We ran RPBE on a (1 1 2)-oriented surface of intermetallic CaCuIn4 in Cmcm, No. 63 (remark: relaxed again to a volume 9% larger than its try's) and found that its adsorption energy of H by RPBE is -0.01 eV.

When ZrNb3Al2C2 (zirconium niobium aluminum carbide) in Cm, No. 8 is calculated with r²SCAN, the mean surface energy of the equilibrium shape is 2.23 J/m², the flatness of the equilibrium shape is 1.02, the elongation of the equilibrium shape is 1.06, the sphericity of the equilibrium shape is 0.93 and the formation energy of a 5 nm particle is -0.388 eV per atom.

When ScHf5N3 (scandium hafnium nitride) in C2/m, No. 12 is calculated with r²SCAN, the volume is 15 Å³ per atom.

We ran RPBE on the (20-21) surface of HfMn6Sn6 in P6/mmm and found that its surface energy is 1.0 J/m².

We ran r²SCAN on intermetallic TcCuAl2 in P4/mmm, No. 123 and found that its shear modulus is 107 GPa and its Young's modulus is 267 GPa.

We ran r²SCAN+rVV10 on the (001) surface of LuB4 in P4/mbm and found that its work function is 3.5 eV.

Experimentally, AgIn0.5Ga0.5Se2 (alloy, I-42d) has a band gap of 1.4 eV (optical transmission edge). When ordered AgIn0.5Ga0.5Se2 in I-42m, No. 121 is calculated with HSE, the computed band gap is 0.8 eV.

When NaCl-type BaTe is calculated with QSGW, the computed band gap is 3.5 eV.

We ran r²SCAN+rVV10 on Ag2SnTeSe2 in Cmc2_1, No. 36 and found that its shear modulus is 11 GPa and its Young's modulus is 30 GPa.

When the (011) surface of Pd5Sn in Cmme is calculated with RPBE, the surface energy is 1.1 J/m².

When intermetallic Hf2Be2In in P4/mbm, No. 127 is calculated with r²SCAN, the bulk modulus is 124 GPa.

When Sr2MoO4 (strontium molybdenum oxide) in Cmce, No. 64 is calculated with r²SCAN+U, the largest atomic moment is 1.01 μB, the magnetisation is 0.00 T and the lead of parallel spins over the best other order is -84 meV per magnetic atom.

When the (10-10) surface of ScNi5 in P6/mmm is calculated with r²SCAN (remark: on the ScNi side of (10−10), with the saddle 0.63 eV below the gas), the barrier to splitting gaseous H2O in r2SCAN is 0.00 eV.

We ran r²SCAN+rVV10 on PbIn4Te7 in Pmn21 and found that its net magnetic moment is 0.0 μB per atom.

When Si2(CN2)N2 in Aea2 is calculated with HSE, the computed least direct gap is 5.83 eV.

We ran GGA-PBEsol on Ba2ScAsO6 in Fm-3m, No. 225 and found that its net magnetic moment is 0.0 μB per atom.

When a (1 0 0)-oriented surface of ordered CdSn0.5Ge0.5P2 in I-4, No. 82 is calculated with the study of adsorption in HSE06+D4 (starting from r²SCAN+rVV10's structures), the adsorption energy of CO by HSE06+D4 is -0.70 eV.

We ran RPBE on a (1 0 0)-oriented surface of ScZr3CON2 in P4/mmm, No. 123 (slab: large) and found that its adsorption energy of H by RPBE is -0.36 eV, its adsorption energy of N by RPBE is -0.72 eV and its adsorption energy of H less that of N by RPBE is 0.359 eV.

We ran r²SCAN+rVV10 on a (1 2 0)-oriented surface of Rb3PS4 in Pnma, No. 62 (remark: perhaps lowered by a distortion) and found that its surface energy is 0.4 J/m².

When Mg16Cr7N24S in Pm, No. 6 is calculated with HSE (remark: the magnetic order is undecided), the largest atomic moment is 1.57 μB, the magnetisation is 0.17 T and the lead of parallel spins over the best other order is 2 meV per magnetic atom.

We ran r²SCAN on a (1 1 0)-oriented surface of PtGe2 (platinum germanide) in Fm-3m, No. 225 and found that its work function is 4.7 eV.

When a (1 0 0)-oriented surface of HfZr3CN3 in Pm-3m, No. 221 is calculated with r²SCAN (remark: on the Zr2CN side of (100), C next to Zr, H to C and Zr), the barrier to splitting adsorbed CH4 in r2SCAN is 1.12 eV, the barrier to splitting gaseous CH4 in r2SCAN is 1.006 eV and the transition-state energy for splitting CH4 in r2SCAN is 1.01 eV.

We ran r²SCAN on BaGa2O3S in Imm2, No. 44 and found that its computed band gap is 3.6 eV.

We ran r²SCAN+rVV10 on a (0 2 1)-oriented surface of Cu2MoBr6 (copper molybdenum bromide) in C2/m, No. 12 and found that its work function is 5.9 eV.

We ran r²SCAN on intermetallic Zr2CoNi in Amm2, No. 38 and found that its density is 7.60 g/cm³, its energy above competing phases is 49 meV/atom, its cohesive energy is 5.51 eV/atom and its states at Fermi level is 0.79 per eV per atom.

When TlLaTiO4 (thallium lanthanum titanium oxide) in P4/nmm, No. 129 is calculated with r²SCAN+rVV10, the density is 7.26 g/cm³, the energy above competing phases is 27 meV/atom and the cohesive energy is 6.28 eV/atom.

When LaTa7O19 (lanthanum tantalum oxide) in P-6c2, No. 188 is calculated with HSE, the computed band gap is 4.7 eV.

We ran r²SCAN on a (20-21)-oriented surface of ZrNiAl-type HfRuP and found that its surface energy is 1.9 J/m².

We ran r²SCAN on a (1 1 1)-oriented surface of Sr3Ta2O8 (strontium tantalum oxide) in C2/c, No. 15 and found that its surface energy is 0.7 J/m².

We ran r²SCAN on intermetallic Gd2Pd2Cd in P4/mbm, No. 127 and found that its volume is 22 Å³ per atom.

When Y2PdGa in P21/m is calculated with r²SCAN, the formation energy is -0.8 eV per atom.

We ran r²SCAN+rVV10 on intermetallic Sm2Au2Cd in P4/mbm, No. 127 and found that its elongation of the equilibrium shape is 1, its flatness of the equilibrium shape is 1.04, its share of the equilibrium shape on its main form of face is 35 %, its mean surface energy of the equilibrium shape is 1.23 J/m², its formation energy of a 5 nm particle is -0.573 eV per atom and its sphericity of the equilibrium shape is 0.96.